First-principles data

At the DFT (LDA) level, ordered In$_{0.75}$Ga$_{0.25}$Te$_{0.75}$Se$_{0.25}$ [Cm] (uniaxial [010] strain of -0.75%) shows a density of states within about 0.2 eV of the Fermi level of 0.419 states/eV per atom.
At the hybrid DFT (HSE06) level, BiPbAg$_4$ [F$\bar{4}$3m] shows a density of states within about 0.2 eV of the Fermi level of 0.342 states/eV per atom.
According to MS0, Ga5N2PAs2 [R3m] has a density of states within about 0.2 eV of the Fermi level of 0.054 states/eV per atom.
According to DFT (r2SCAN), Al$_5$CuNi$_2$ [Imm2] (lattice fixed to that of Ni$_2$AgAl$_5$) has a density of states within about 0.2 eV of the Fermi level of 0.402 states/eV per atom.
According to rev-vdW-DF2, AgSnBi [I4mm] has a density of states within about 0.2 eV of the Fermi level of 0.434 states/eV per atom.
According to DFT (PBEsol), Pb$_2$PtLaSi [I4mm] has a density of states within about 0.2 eV of the Fermi level of 0.316 states/eV per atom.
According to DFT (LDA), NbTaHfN$_3$ [P3m1] has a density of states within about 0.2 eV of the Fermi level of 0.389 states/eV per atom.
At the BEEF-vdW level, Cu$_2$Ni$_5$Mn [I4/mmm] shows a density of states within about 0.2 eV of the Fermi level of 0.938 states/eV per atom, a spin polarisation near the Fermi level of -20.46 % and a largest spin moment on one atom of 3.169 μB.
At the hybrid DFT (HSE06) level, MnCsO$_2$ [Fd$\bar{3}$m] shows a density of states within about 0.2 eV of the Fermi level of 0.228 states/eV per atom, a spin polarisation near the Fermi level of 100 % and a largest spin moment on one atom of 3.534 μB.
According to DFT (LDA), Sn$_2$NbSe$_2$S$_4$ [C2/m] (-1.5% biaxial strain parallel to (001)) has a density of states within about 0.2 eV of the Fermi level of 0.262 states/eV per atom.
According to hybrid DFT (HSE06), CoLi$_3$C$_4$ [Immm] has a density of states within about 0.2 eV of the Fermi level of 0.046 states/eV per atom, a spin polarisation near the Fermi level of -0.53 % and a largest spin moment on one atom of 0.499 μB.
According to TASK, Pd$_3$Co [P6$_3$/mmc] has a density of states within about 0.2 eV of the Fermi level of 0.989 states/eV per atom, a spin polarisation near the Fermi level of -75.93 % and a largest spin moment on one atom of 2.363 μB. In experiments on Pd3Co (alloy, Fm-3m), the ordered moment is 2 μB (for Co, neutron diffuse scattering).
According to SCAN+rVV10, Co$_7$V [P$\bar{6}$m2] (remark: doubtful) has a density of states within about 0.2 eV of the Fermi level of 0.769 states/eV per atom, a spin polarisation near the Fermi level of -62.63 % and a largest spin moment on one atom of 1.819 μB.
At the HSE03+SOC level, Al$_6$Ga$_2$Ir [P$\bar{6}$2m] shows a density of states within about 0.2 eV of the Fermi level of 0.249 states/eV per atom.
According to OFR2, Cd2ZnTe3 [Immm] has a density of states within about 0.2 eV of the Fermi level of 0.487 states/eV per atom.
According to DFT (r2SCAN), Sr2Ti2O5 [Pmmm] has a density of states within about 0.2 eV of the Fermi level of 0.343 states/eV per atom.
According to rVV10, MnAgSi [P4/nmm] has a density of states within about 0.2 eV of the Fermi level of 0.378 states/eV per atom, a spin polarisation near the Fermi level of -49.18 % and a largest spin moment on one atom of 2.130 μB.
At the r2SCAN+SOC level, cubic Cu$_5$Lu (lattice fixed to that of UCu$_5$) shows a density of states within about 0.2 eV of the Fermi level of 0.541 states/eV per atom.
According to DFT (LDA), In$_2$Mg [I4/mmm] has a density of states within about 0.2 eV of the Fermi level of 0.426 states/eV per atom and a mean Fermi velocity of 11.22 10⁵ m/s.
According to MS2, body-centered cubic Sn has a density of states within about 0.2 eV of the Fermi level of 0.555 states/eV per atom and a mean Fermi velocity of 15.50 10⁵ m/s.
At the DFT (PBEsol) level, In$_5$CuPd$_4$ [P3m1] (+2% biaxial strain parallel to (0001), zero out-of-plane strain) shows a density of states within about 0.2 eV of the Fermi level of 0.445 states/eV per atom, an energy relative to the unstrained cell of 7.480 meV/atom and a mean in-plane stress, positive in tension of 3.241 GPa.
At the SCAN+rVV10 level, GaAgU [P6$_3$/mmc] shows a density of states within about 0.2 eV of the Fermi level of 1.050 states/eV per atom, a spin polarisation near the Fermi level of 62.39 % and a largest spin moment on one atom of 2.966 μB.
At the DFT (r2SCAN) level, Au8Ag [I4/mmm] shows a density of states within about 0.2 eV of the Fermi level of 0.237 states/eV per atom.
According to rSCAN, Ni$_5$PdPtFe [P4/mmm] has a density of states within about 0.2 eV of the Fermi level of 0.944 states/eV per atom, a spin polarisation near the Fermi level of -66.14 % and a largest spin moment on one atom of 3.286 μB.
According to r2SCAN+rVV10, Nb3CrN3 [Immm] has a density of states within about 0.2 eV of the Fermi level of 0.431 states/eV per atom, a spin polarisation near the Fermi level of 20.13 % and a largest spin moment on one atom of 1.978 μB.
According to BEEF-vdW, Pt$_2$Pd$_3$Fe$_3$ [Pmmm] (lattice fixed to that of Fe$_3$Pd$_3$Ni$_2$) has a density of states within about 0.2 eV of the Fermi level of 0.724 states/eV per atom, a spin polarisation near the Fermi level of -44.01 % and a largest spin moment on one atom of 3.034 μB.
According to DFT (r2SCAN), Ti$_3$TaC$_2$Si$_2$ [Pmm2] (external pressure of 9 GPa) (remark: doubtful: the average over energy may be far from the value at the Fermi level itself, and can even change the other way) has a density of states within about 0.2 eV of the Fermi level of 0.482 states/eV per atom.
According to HISS, AgNi$_5$Se [P4/mmm] (lattice fixed to that of Pd$_5$AgSe) has a density of states within about 0.2 eV of the Fermi level of 0.725 states/eV per atom.
At the SOGGA11 level, Zr$_3$SiP [Cmcm] shows a density of states within about 0.2 eV of the Fermi level of 0.709 states/eV per atom.
At the DFT (PBEsol) level, TiV$_2$Si$_2$C$_5$ [P3m1] (lattice fixed to that of W$_2$TiSi$_2$C$_5$) shows a density of states within about 0.2 eV of the Fermi level of 0.429 states/eV per atom, a spin polarisation near the Fermi level of 19.75 % and a largest spin moment on one atom of 0.322 μB.
According to DFT (PBEsol), OsCrW [Imma] has a density of states within about 0.2 eV of the Fermi level of 0.904 states/eV per atom.
At the hybrid DFT (HSE06) level, Al$_2$CuPt [Cmme] shows a density of states within about 0.2 eV of the Fermi level of 0.177 states/eV per atom.